{"formula": "Rb2Cu2TeS", "sg": "Pmmn", "xc": "r2SCAN meta-GGA", "mass density [g/cm^3]": 3.68, "energy relative to competing phases [meV per atom]": 23, "cohesive energy E_c [eV per atom]": 3.18}
{"formula": "RaCu₂GeSe₂S₂", "sg": "No. 152", "xc": "r2SCAN meta-GGA", "K_0 [GPa]": 55}
{"formula": "(012) TaCoNi₂ surface", "sg": "No. 59", "xc": "r2SCAN meta-GGA", "work function Φ [eV]": 4.76}
{"formula": "(001) orthorhombic perovskite sodium tantalate surface", "sg": "No. 62", "xc": "r2SCAN meta-GGA", "remark": "may be polar", "surface formation energy [J/m²]": 1.79}
{"formula": "FeCo₂Pd₃", "sg": "No. 123", "xc": "r2SCAN meta-GGA", "volume [A^3/atom]": 13.2}
{"formula": "GeTe", "sg": "R-3m", "case": "(0001) surface", "xc": "r²SCAN+rVV10", "VBM depth below vacuum [eV]": 4.21}
{"formula": "Tl2Se3", "sg": "R-3m", "xc": "r²SCAN+rVV10", "volume [A^3/atom]": 25.8}
{"formula": "Pb₂Sc₅Zr₂N₆", "sg": "No. 139", "xc": "r²SCAN+rVV10", "remark": "the magnetic order is undecided", "max. atomic moment [μ_B]": 0.39, "μ_0M [T]": 0.03, "absolute spin polarisation at the Fermi level [%]": 1, "energy gain of the FM state over the most stable alternative spin configuration [meV per magnetic atom]": 0.0}
{"formula": "Sr3Mg2RuO3", "sg": "P4/nmm", "xc": "r²SCAN+rVV10", "mass density [g/cm^3]": 5.05, "energy relative to competing phases [meV per atom]": 106, "cohesive energy E_c [eV per atom]": 4.70, "electronic DOS g(E_F) [per eV per atom]": 0.12}
{"formula": "Sr₂CuO₂Cl", "sg": "No. 166", "experimental value": "Sr2CuO2Cl (P3121): volume = 21.34 Å³/atom (diffraction)", "xc": "r2SCAN meta-GGA", "volume [A^3/atom]": 21.3}
{"formula": "wurtzite beryllium telluride", "sg": "No. 186", "case": "interstitial H atom", "xc": "r²SCAN, against HSE06's band edges", "donor CTL below the CB minimum [eV]": 2.21, "defect acceptor level above the valence band edge [eV]": 0.70, "ionization energy of the deepest defect level, measured from the nearer band edge [eV]": 0.70, "ΔE_form(H_i, q = +1) at the VBM [eV]": 1.67}
{"formula": "sodium disilicate", "sg": "No. 39", "xc": "r2SCAN meta-GGA", "mean specific surface energy of the Wulff polyhedron [J/m²]": 0.45, "dominant facet family's share of the equilibrium crystal shape (ECS) area [%]": 42, "flatness of the Wulff construction": 1.06, "E_f of a 5 nm nanoparticle [eV per atom]": -2.647}
{"formula": "Sn2Te5", "sg": "R-3m", "xc": "r²SCAN+rVV10", "mass density [g/cm^3]": 6.43, "energy relative to competing phases [meV per atom]": 31, "cohesive energy E_c [eV per atom]": 2.92, "electronic DOS g(E_F) [per eV per atom]": 0.15}
{"formula": "pyrite-type palladium diarsenide", "xc": "r2SCAN meta-GGA", "enthalpy of formation [eV per atom]": -0.35}
{"formula": "Ni₇Zn₄Te₂", "sg": "No. 99", "xc": "r2SCAN meta-GGA", "remark": "the magnetic order is undecided", "total magnetic moment per atom [μ_B/atom]": 0.03}
{"formula": "Ga2Nb3O8", "sg": "P63mc", "xc": "r2SCAN meta-GGA", "remark": "the magnetic order is undecided", "max. atomic moment [μ_B]": 0.15, "μ_0M [T]": 0.08, "absolute spin polarisation at the Fermi level [%]": 100}
{"formula": "Ni2MnAl", "sg": "Fm-3m", "case": "(110) surface", "xc": "RPBE", "RPBE ΔE_ads(*H) [eV]": -0.59, "RPBE ΔE_ads(*N) [eV]": -0.49, "RPBE adsorption energy difference E_ads(H) − E_ads(N) [eV]": -0.11}
{"formula": "Ca₃SbN", "sg": "No. 63", "xc": "r2SCAN meta-GGA", "elastic shear modulus [GPa]": 33, "modulus of elasticity in tension [GPa]": 82}
{"formula": "K₃Yb(OH)₆", "sg": "No. 15", "xc": "HSE06 hybrid DFT", "theoretical E_g^dir [eV]": 5.36}
{"formula": "CsAuTe", "sg": "No. 51", "xc": "r2SCAN meta-GGA", "total magnetic moment per atom [μ_B/atom]": 0.00}
{"formula": "Zr₅N₆", "sg": "No. 12", "case": "neutral N-site vacancy, under nitrogen-rich conditions", "xc": "r2SCAN meta-GGA", "formation energy [eV]": 3.69}
{"formula": "Y2Hf3N6", "sg": "C2/m", "xc": "HSE06 hybrid DFT", "theoretical E_g^dir [eV]": 1.90, "theoretical fundamental gap including spin–orbit effects [eV]": 1.39}
{"formula": "CaNiGa", "sg": "No. 129", "xc": "r2SCAN meta-GGA", "K_0 [GPa]": 53}
{"formula": "Na₂CdOsN₄", "sg": "No. 121", "xc": "HSE06 hybrid DFT", "theoretical E_g [eV]": 1.36}